Computed values

According to SevenNet-0 (machine-learned potential), Ti4CdC2As (space group P-6m2, hexagonal) has a lowest Γ-point phonon frequency excluding acoustic modes (imaginary reported as negative) of 59.57 cm⁻¹. At the r²SCAN level, BaCaAg2Te2F2 (space group P4mm, tetragonal) shows an enthalpy of formation of -2.12 eV atom⁻¹. At the HISS level, Hf3SiO (space group Cmcm, orthorhombic) shows a calculated energy band gap of 0.00 eV. At the r²SCAN level, Ru2Ge3 (space group R-3c, rhombohedral) (+1% equibiaxial strain in (10-10)) shows an atomic volume of 17.2 Å^3/atom. Experiment gives unstrained Ru2Ge3 (Pbcn) a volume of 14.68 Å³/atom (diffraction). At the r²SCAN level, 51R-SiC shows a lattice parameter a of 3.078 angstrom, a c of 128.4 angstrom, a density of 3.225 g/cm^3, a ⟨dNN⟩ of 1.884 angstrom and a minimum Si–neighbor distance d_min of 1.883 angstrom. In experiments on it, a = 3.073 Å (51R(1)) and the density is 3.218 g/cm³ (51R, 300 K). According to N12, SmRuGe (space group P4/nmm, tetragonal) has a N(E) within ~0.2 eV of EF of 2.546 states/eV per atom, a spin polarization ratio near the Fermi energy of 87.72 % and a largest local spin magnetic moment μ_spin of 5.570 Bohr magnetons. At the HSE level, Cs2PbF2Br4 (space group C2/m, monoclinic) (with the lattice vectors of Cs2SnF2Br4) shows a ⟨dNN⟩ of 2.553 angstrom and an avg. NN distance at the Pb site (2 neighbors) of 2.113 angstrom. At the PET-OMAD-S (machine-learned potential) level, Hg2Mg2SSe3 (space group P3m1, trigonal) shows an incompressibility of 49 GPa. According to HSE, SbIn3S4Te2 (space group Cm, monoclinic) (uniaxial strain ε = -1.6% along [001]) has a lattice parameter a of 13.15 angstrom, a cell length b of 7.627 angstrom, a c of 8.143 angstrom, a density of 4.291 g/cm^3, a ⟨dNN⟩ of 2.535 angstrom and a minimum first-shell coordination distance d_min of Te of 2.724 angstrom. According to MS-PBEl, CuAl2-type Cr2B (-2% equibiaxial strain in (001)) has an atomic volume of 9.0 Å^3/atom. As measured, unstrained Cr2B (I4/mcm) has a volume of 9.67 Å³/atom (diffraction). According to r²SCAN, HfTa2Ir3Zn6 (space group Cmm2, orthorhombic) has an atomic volume of 15.2 Å^3/atom. According to HSE, Sr2IrInO6 (space group C2/m) (+0.75% biaxial strain in the (001) plane) has a largest local spin magnetic moment μ_spin of 1.263 Bohr magnetons. At the GGA-PBEsol level, MoSi3C4 (space group Fmm2, orthorhombic) (ordered, space group Amm2) (remark: doubtful: it relaxed to a cell whose proportions differ from the given one's by over 8%) shows a N(E) within ~0.4 eV of EF of 0.513 states/eV per atom and an energy relative to the Pmm2 ordering of 79.33 meV/atom. According to TASK, PbTiSe3 (space group Amm2, orthorhombic) has a calculated Eg^dir of 1.111 eV. According to GFN1-xTB (tight binding), WMo3S7Te (space group Pm, monoclinic) (remark: doubtful: it relaxed to a cell whose proportions differ from the given one's by over 8%) has a harmonic average of the effective mass of holes over crystal directions of 1.650 m_e. At the GGA-PBEsol level, Rb2N2F (space group C2/m, monoclinic) shows a calculated energy band gap of 0.00 eV.